First-principles data

Calculations on LiBeSO4F [Cc, monoclinic] with r2SCAN yield a computed bandgap of 7.12 eV.
Calculations on MoFeCl4 [I4/m, tetragonal] with r²SCAN+U+rVV10 yield a computed bandgap of 3.09 eV.
Calculations on LuNaSi2O6 [C2/c, monoclinic] with DD-r²SCANH with spin-orbit coupling yield a computed bandgap of 8.84 eV.
With PBE, we obtain for Be2KF5 [P321, trigonal] a computed bandgap of 7.06 eV.
With r²SCAN+rVV10, we obtain for PbSO4 [I41/a] a computed bandgap of 4.54 eV.
Calculations on CuCsSe [Cmcm, orthorhombic] with HSE06 yield a computed bandgap of 2.67 eV.
Calculations on magnesium molybdate [F-43m, cubic] with HSE06 yield a computed bandgap of 5.95 eV. Experimentally, MgMoO4 (C2/m) has a band gap of 4.97 eV (single crystal, optical absorption edge).
With HSE06, we obtain for NbBeNaO4 [I-4, tetragonal] a computed bandgap of 6.31 eV.